Simulation summary

Zr$_2$Si (space group P$\bar{6}$2m, No. 189) was studied in PBEsol, where its volume equals 19 Å³/atom. As measured, Zr2Si (I4/mcm) has a volume of 19.39 Å³/atom (diffraction).
Ag$_2$Sc$_2$C (space group R$\bar{3}$m, No. 166) was studied in PET-OMAD-S (machine-learned potential), where its volume equals 17 Å³/atom.
Within PET-OMat-S (machine-learned potential), Ni$_6$CoHf$_2$ (space group C2/m, No. 12) is found to have a volume of 13 Å³/atom.
Within r2SCAN, NiCoRu$_2$ (space group R$\bar{3}$m, No. 166) (remark: doubtful) is found to have a volume of 12 Å³/atom.
SnTiS$_4$ (space group P2$_1$/c, No. 14) was studied in r2SCAN, where its volume equals 19 Å³/atom.
Within SevenNet-0 (machine-learned potential), Ni2CuIn2 (space group P-3m1) is found to have a volume of 16 Å³/atom.
Within r2SCAN+rVV10, Fe$_3$GeTe$_2$ (space group P6$_3$/mmc, No. 194) is found to have a volume of 20 Å³/atom.
Sr$_4$PBr$_5$ (space group C2/m, No. 12) was studied in HSE06, where its volume equals 37 Å³/atom.